DFT results

Compound  Symmetry  Case  Functional  Remark  Result  experimental value
orthorhombic AlCuSiO₄  I2₁2₁2₁, no. 24  P = 3 GPa  rigid-ion Morse (force field)  -  V/N 9.6 A^3/atom  -
orthorhombic TaAlO₄  Cmc2₁, no. 36  at the lattice parameters of ScTaO₄  DFT (PBEsol)  -  mean NN distance 1.851 angstrom; mean distance between the aluminum site and the 7 closest atoms 2.265 angstrom  -
CuPt-ordered InGaSb2  R3m  -  DFT (PBE)  -  V/N 33.3 A^3/atom  -
Ga4Cl7  R-3m  -  DFT (PBEsol)  -  hole conductivity effective mass (directional harmonic mean) 2.610 m0  -
zinc-blende GaP  F-43m  -  GFN1-xTB (tight binding)  without LO-TO splitting  ω_max(Γ) 300 1/cm  highest zone-centre phonon 365 cm⁻¹ (zincblende, quoted experimental phonon frequency)
trigonal In₃Ni₂  P3̄m1, no. 164  (0001) biaxial strain, ε = -1%  DFT (PBE)  -  strain perpendicular to the (0001) plane 0.615 %  -
rhombohedral AlCu₂Ir  R3m, no. 160  at the lattice parameters of AgCu₂Al  optB88-vdW  -  D(E) averaged from about 0.2 eV below to about 0.2 eV above E_F 0.517 states/eV per atom  -
monoclinic Hf₂In₂O₇  C2/m, no. 12  -  PW91  -  electron effective mass 0.48 m0  -
SnMgGe2N4  Cm  +2.4% biaxial strain in the (001) plane  DFT (PBE)  -  computed minimum direct band gap 1.719 eV  -
anatase TiO₂  -  P = 9 GPa  DFT (PBEsol)  -  volume change -4.675 %  -
SnGeSi2O8  P2/m  -  DFT (PBEsol)  -  V/N 9.3 A^3/atom  -
monoclinic ordered Sn₀.₅Ge₀.₅S₀.₅Se₀.₅  Pm, no. 6  (001) biaxial strain, ε_∥ = +3%, ε_⊥ = 0  r2SCAN+rVV10  -  mean NN distance 2.557 angstrom; shortest bond length from S to its first coordination sphere 2.425 angstrom; longest S–neighbour distance in the first coordination sphere 2.657 angstrom  -